DFT results

We ran PBE0@PBE on Ge5SiN8 (R-3m) (-0.8% biaxial strain in the (0001) plane) and found that its calculated bandgap is 4.13 eV.

When ZnCdCaS3 (P3m1, #156) (-2% biaxial strain in the (0001) plane) is calculated with vdW-DF-C09, the calculated bandgap is 1.62 eV.

We ran GGA-PBEsol on Ag2La (P6/mmm, #191) and found that its min. optical phonon freq. at Γ (imag. as negative) is 75.41 cm^-1.

When CsCl-type lithium auride (+1.5% shear strain between [001] and [110]) is calculated with AM05, the density of states within about 0.2 eV of the Fermi energy is 0.249 states/eV per atom, the strain energy per atom is 0.558 meV per atom and the shearing stress is 0.772 GPa.

When InCaNH2 (P-6m2, #187) (at 1 GPa) is calculated with PBE0, the calculated direct band gap is 2.244 eV.

When Mn2SiTeO7 (Cm) (-0.8% biaxial strain in the (001) plane) is calculated with GGA-PBEsol, the volume per atom is 11.7 Å3/atom.

We ran r²SCAN on BiPtSr (P-6m2, #187) (at 2 GPa) and found that its density of states within about 0.2 eV of the Fermi energy is 0.414 states/eV per atom and its Fermi-surface average of v_F is 6.435 10⁵ m/s.

We ran GGA-PBE on Cd2K3Cl7 (I4/mmm, #139) (remark: doubtful) and found that its directional harmonic mean hole mass ⟨1/m_h*⟩⁻¹ is 1.918 mₑ.

When AlGaIn2N4 (Pm, #6) (+1% uniaxial strain along [010]) is calculated with GLLB-SC, the calculated bandgap is 1.56 eV.

We ran GGA-PBE on SnGeSi6 (Cm, #8) (Cm order with 50% unlike pairs) and found that its volumetric mass density is 3.311 g/cc, its average distance from each atom to its closest neighbor is 2.413 angstrom, its cell length a is 13.87 angstrom, its b-axis lattice constant is 7.990 angstrom, its lattice parameter c is 9.770 angstrom and its conventional unit cell angle β is 90.16 °.

When PdNi2 (Immm) is calculated with vdW-DF2, the total magnetic moment per atom is 0.57 Bohr magnetons per atom.

We ran HSE06@PBE on Al3Ga5N8 (Cm, #8) (Cm order with 58% unlike pairs) and found that its calculated direct band gap is 3.824 eV.

We ran WC on W3GeSi5 (Fmm2, #42) (-3% uniaxial strain along [001]) and found that its strain energy per atom is 19.87 meV per atom and its uniaxial stress (tension positive) is -16.31 GPa.

We ran GGA-PBE on Bi4Pd4SrBa (C2/m, #12) and found that its density of states within about 0.2 eV of the Fermi energy is 0.523 states/eV per atom.

We ran RPBE on Ti2Pt (Immm, #71) and found that its calculated bandgap is 0.00 eV.

When cadmium tin nitride (P-4m2, #115) is calculated with PET-OMat-S (machine-learned potential) (remark: without LO-TO splitting), the highest-frequency Γ mode without LO–TO splitting is 541 cm^-1.

When NiPdPtRu (Pmmm, #47) is calculated with optB86b-vdW, the volume per atom is 13.7 Å3/atom.

When Ga6P5As (P3m1, #156) (+2.25% shear strain between [0001] and [1-100]) is calculated with PET-MAD-S 1.6 (machine-learned potential), the strain energy per atom is 1.372 meV per atom and the shearing stress is 0.925 GPa.

We ran PBE0 on alpha-Bi2SeO5 (+1.6% biaxial strain in the (001) plane, other dimensions held) (remark: doubtful: the step to a band edge, which was taken from another method's bands, may not hold here) and found that its calculated direct band gap is 4.884 eV.

When an isolated sheet of GeBi2Te4 is calculated with GGA-PBE (remark: doubtful), the IP is 4.62 eV.

In the lab, unstrained SiO2 (P3221) shows a volume of 12.58 Å³/atom (298 K, diffraction). We ran non-SCC DFTB (tight binding) on silica (Ima2, #46) (+1% biaxial strain in the (001) plane) and found that its volume per atom is 17.1 Å3/atom.

We ran GLLB-SC on a sheet of PbCdBr4 (+1% biaxial strain in its plane) and found that its directional harmonic mean hole mass ⟨1/m_h*⟩⁻¹ is 1.259 mₑ.

When HfMoN2 (P-6m2) (+1.6% biaxial strain in the (10-10) plane, other dimensions held) is calculated with GGA-PBE, the density of states within about 0.2 eV of the Fermi energy is 0.275 states/eV per atom and the Fermi-surface average of v_F is 2.279 10⁵ m/s.

When Al2GaInN4 (Pm, #6) is calculated with r²SCAN, the volume per atom is 11.8 Å3/atom.

When tetragonal beryllium sulfate is calculated with revPBE, the calculated bandgap is 7.14 eV.

When MgAl2O4 (Fd-3m) is measured, the shear modulus is 106 GPa (294 K, impulse excitation of vibration), the Young's modulus is 237.9 GPa (spinel, ceramic, sintered, about 5% porosity), the C11 is 281.3 GPa (293 K, resonant sphere technique), the C12 is 152.6 GPa (cubic spinel, single crystal, 300 K, Brillouin light scattering) and the C44 is 154 GPa (spinel, 298 K). When magnesium aluminate spinel (Fd-3m, #227) is calculated with MACE-MPA-0 (machine-learned potential), the Hill-averaged shear modulus G_H is 99.16 GPa, the modulus of elasticity (Hill average) is 252.6 GPa, the C11 is 264.7 GPa, the C12 is 146.6 GPa and the C44 is 140.4 GPa.

We ran PW91 on Cu3Zn2Ca (Cmmm, #65) (+3% uniaxial strain along [100], other dimensions held) (remark: doubtful) and found that its strain energy per atom is 5.601 meV per atom.

We ran GGA-PBE on Zn2AuNi2Ti (P4mm, #99) (-0.8% biaxial strain in the (100) plane) and found that its lattice parameter c is 9.454 angstrom, its volumetric mass density is 9.856 g/cc, its average distance from each atom to its closest neighbor is 2.568 angstrom, its shortest center-to-vertex distance in the Ti coordination polyhedron is 2.568 angstrom, its largest Ti–ligand distance in the first coordination shell is 2.996 angstrom and its strain component in the direction normal to (100) is 1.344 %.

When Ta2S5 (P2/m, #10) (at 3 GPa) is calculated with r2SCAN+rVV10, the volume per atom is 23.4 Å3/atom.

We ran LDA on OsCaO2Se (P4/mmm, #123) (at 3 GPa) and found that its density of states within about 0.2 eV of the Fermi energy is 0.399 states/eV per atom.

When AlTaCSi (R3m) is calculated with GGA-PBE, the volumetric mass density is 7.729 g/cc, the average distance from each atom to its closest neighbor is 2.256 angstrom, the cell length a is 3.052 angstrom, the lattice parameter c is 19.81 angstrom and the mean distance d_avg of the 3 nearest atoms from the Al site is 2.042 angstrom.

We ran HSE06@PBE on Ca2BrI3 (P3m1, #156) and found that its calculated direct band gap is 5.264 eV.